Computed values

mercuric sulfate in Pmn2₁, No. 31 by DFT-PBEsol → computed band gap 1.5 eV [observed: band gap = 4.13 eV (298 K, UV-Vis-NIR transmittance)]